Computed values

Formula	Symmetry	Functional	Remark	Energy of formation [eV/atom]	experimental value
BeZn$_{3}$Te$_{4}$	P-43m	OFR2	-	-0.47	-
AuAsS	Pnma	DFT-HSE06	doubtful: it includes the strain energy of another functional's geometry	0.04	-
Ga$_{2}$IBr	C2/m	HSE06+D3(BJ)	-	-0.67	-
Pb$_{2}$HfTiO$_{6}$	Cm	SCAN+rVV10	-	-2.65	-
FePdNi	I4mm	RPA@PBEsol	doubtful: it includes the strain energy of another functional's geometry	-0.10	-
Cs2PoBr6	Fm-3m	r2SCAN+rVV10	doubtful: it includes the strain energy of another functional's geometry	-1.53	-
AgInSn	Ima2	DFT-PBEsol	-	-0.05	-
PdSn$_{4}$	Ccce	DFT-r2SCAN	-	-0.15	formation enthalpy = -135 kJ/mol, or -0.2798 eV/atom
MoPd$_{2}$	Cmcm	SevenNet-l3i5 (machine-learned potential)	-	-0.17	-
ScRhNiZn	F-43m	DFT-HSE06	-	-0.72	-
SrRu$_{2}$O$_{6}$	P-31m	RPA@r2SCAN	-	-1.44	-
YIrRh$_{2}$C	P4/mmm	DFT-PBEsol	-	-0.45	-